According to PBEsol, C54 titanium digermanide (space group Fddd, #70) (a < b < c axis setting) has a unit cell dimension a of 4.9954 Å, a unit-cell edge length b of 8.5295 Å and a cell parameter along the c axis of 8.7288 Å. When it is measured, a = 8.618, b = 5.037, c = 8.796 Å (powder XRD, on the paper's own axes).
At the LDA level, cubic zinc-blende GaN with 41.7% of the cations substituted by In (no applied stress, one SQS realization with cell contents Ga₂₈In₂₀N₄₈) (remark: not checked against measurements) shows an a-axis length of 4.655 Å.
According to RPBE, CsCl-type ruthenium monosilicide has a unit cell dimension a of 2.950 Å. In experiments on it, a = 2.9 Å (α, CsCl type).
According to r2SCAN, LaAuSb (space group P6₃/mmc, #194) (remark: without dispersion, so weakly bound layers or chains may lie too far apart) has a unit cell dimension a of 4.680 Å and a cell parameter along the c axis of 17.168 Å. Experimentally, it has a = 4.638, c = 16.831 Å (YPtAs-type hexagonal, 298 K, synchrotron powder XRD).
According to r2SCAN, Gd-substituted polar orthorhombic Hf₀.₅Zr₀.₅O₂ with Gd on 6.25% of cation sites and 1.56% of the O sites vacant to compensate it ((111) film, equibiaxial strain -1%, one SQS realization, cell contents Hf₁₅Zr₁₅Gd₂O₆₃) (remark: not checked against measurements) has an a-axis length of 5.255 Å, a unit-cell edge b of 5.056 Å and a cell parameter c of 5.102 Å.
At the r2SCAN level, MnP-type platinum monogermanide (lattice parameters b < a < c) shows a unit cell dimension a of 5.773 Å, a unit-cell edge length b of 3.714 Å and a cell parameter along the c axis of 6.125 Å. Experiment gives it a = 5.732, b = 3.701, c = 6.088 Å (diffraction, on the paper's own axes).
According to LDA, wurtzite Al0.67Sc0.33N with Hf on 2.08% of the cation sites and C on 2.08% of the anion sites (stress-free, one quasi-random Al31Sc16HfCN47 cell) (remark: not checked against measurements) has an a-axis length of 3.270 Å and a cell parameter c of 4.880 Å.
According to LDA, layered hexagonal (held flat) Al0.75Sc0.25N with Y on 8.33% of the cation sites (clamped to the wurtzite phase's (0001) plane at -2% biaxial strain, one quasi-random Al32Sc12Y4N48 cell) (remark: not checked against measurements) has an a-axis length of 3.200 Å and a cell parameter c of 4.580 Å.
At the PBEsol level, Ca,Ta-codoped polar orthorhombic ZrO₂ (Pca2₁) with 3.12% Ca and 6.25% Ta on the cation sites (no applied stress, one SQS realization with cell contents Zr₂₉Ta₂CaO₆₄) (remark: not checked against measurements) shows an a-axis length of 5.256 Å, a unit-cell edge b of 5.047 Å and a cell parameter c of 5.071 Å.
According to LDA, wurtzite AlN with 8.33% Be and 8.33% Hf on the cation sublattice (no applied stress, one SQS realization with cell contents Al₄₀Be₄Hf₄N₄₈) (remark: not checked against measurements) has an a-axis length of 3.116 Å and a cell parameter c of 4.909 Å.
At the PBEsol level, Y-substituted polar orthorhombic HfO₂ with Y on 6.25% of cation sites and 1.56% of the O sites vacant to compensate it ((001) film, equibiaxial strain -1%, one SQS realization, cell contents Hf₃₀Y₂O₆₃) (remark: not checked against measurements) shows an a-axis length of 5.189 Å, a unit-cell edge b of 4.983 Å and a cell parameter c of 5.105 Å.
At the PBEsol level, layered hexagonal (held flat) Al0.75Sc0.25N with Hf on 8.33% of the cation sites and C on 8.33% of the anion sites (stress-free, one quasi-random Al32Sc12Hf4C4N44 cell) (remark: not checked against measurements) shows an a-axis length of 3.442 Å and a cell parameter c of 4.330 Å.
At the PBEsol level, wurtzite GaN with 12.5% Sr and 12.5% Sn on the cation sublattice (no applied stress, one SQS realization with cell contents Ga₃₆Sr₆Sn₆N₄₈) (remark: not checked against measurements) shows an a-axis length of 3.323 Å and a cell parameter c of 5.354 Å.
According to RPBE, niobium monosulfide (space group P6̄m2, #187) has a unit cell dimension a of 3.3227 Å and a cell parameter along the c axis of 3.3355 Å. Experiment gives it a = 3.32, c = 3.23 Å (WC type, S-poor, in equilibrium with Nb, X-ray powder diffraction).
According to r2SCAN, Sr-substituted polar orthorhombic Hf₀.₅Zr₀.₅O₂ with Sr on 3.12% of cation sites and 1.56% of the O sites vacant to compensate it ((111) film, equibiaxial strain -1%, one SQS realization, cell contents Zr₁₆Hf₁₅SrO₆₃) (remark: not checked against measurements) has an a-axis length of 5.252 Å, a unit-cell edge b of 5.041 Å and a cell parameter c of 5.086 Å.
At the PBEsol level, polar orthorhombic (Pca21) Hf0.5Zr0.5O2 with Sm on 18.8% of the cation sites and compensating vacancies on 4.69% of the O sites (stress-free, one quasi-random Hf13Zr13Sm6O61 cell) (remark: not checked against measurements; the polar phase is strongly distorted; a more distorted form of the stress-free polar phase is lower) shows an a-axis length of 5.255 Å, a unit-cell edge b of 5.143 Å and a cell parameter c of 5.154 Å.
At the HSE06 level, wurtzite AlN with Yb on 25% of the cation sites (stress-free, one quasi-random Al36Yb12N48 cell) (remark: not checked against measurements) shows an a-axis length of 3.273 Å and a cell parameter c of 5.087 Å.
According to LDA, rutile TiO2 with 1 La for Ti and 1 Ta for Ti in 8 formula units (lowest arrangement found, stress-free, space group P1, the ideal rutile cell's axes a ≤ b) (remark: not checked against measurements; the rutile cell is partly reconstructed) has a unit-cell dimension a of 4.825 Å, a cell parameter along the b axis of 4.842 Å, a unit-cell edge length c of 3.033 Å, a unit-cell volume per formula unit (V/Z) of 35.18 Å3 and a maximum deviation of the cell angles from 90° of 6.7 deg.
According to r2SCAN, magnesium-doped wurtzite ZnO (66.7% of cation sites) ((0001) film, equibiaxial strain -3%, one SQS realization, cell contents Mg₃₂Zn₁₆O₄₈) (remark: not checked against measurements) has an a-axis length of 3.165 Å and a cell parameter c of 5.280 Å.
At the PBEsol level, lanthanum-doped GaN, hexagonal BN-like polymorph with planarity enforced, 33.3% cation-site doping (+2% biaxial strain relative to the wurtzite phase's (0001) plane, one Ga₃₂La₁₆N₄₈ SQS cell) (remark: not checked against measurements) shows an a-axis length of 3.500 Å and a cell parameter c of 5.576 Å.
At the r2SCAN level, Pt₈In₂As (space group P4/mmm, #123) shows a unit cell dimension a of 4.007 Å and a cell parameter along the c axis of 11.191 Å. In experiments on it, a = 3.987, c = 11.079 Å (tetragonal).
At the r2SCAN level, half-Heusler magnesium silver antimonide (remark: without dispersion, so weakly bound layers or chains may lie too far apart) shows a unit cell dimension a of 6.511 Å.
According to r²SCAN+rVV10, Ba-substituted polar orthorhombic Hf₀.₅Zr₀.₅O₂ with Ba on 3.12% of cation sites and 1.56% of the O sites vacant to compensate it ((111) film, equibiaxial strain 0%, one SQS realization, cell contents Zr₁₆Hf₁₅BaO₆₃) (remark: not checked against measurements) has an a-axis length of 5.271 Å, a unit-cell edge b of 5.044 Å and a cell parameter c of 5.086 Å.
According to r²SCAN+rVV10, rutile-phase TiO₂ doped substitutionally with 1 Y in place of Ti and interstitially with 1 H per 16 formula units (minimum-energy configuration among those examined, no residual stress, sp. gr. P1, rutile parent-cell axes (a ≤ b)) (remark: not checked against measurements; the rutile cell can't hold a distortion that may lower it) has a unit-cell dimension a of 4.587 Å, a cell parameter along the b axis of 4.661 Å, a unit-cell edge length c of 2.991 Å, a unit-cell volume per formula unit (V/Z) of 31.98 Å3 and a maximum deviation of the cell angles from 90° of 0.9 deg.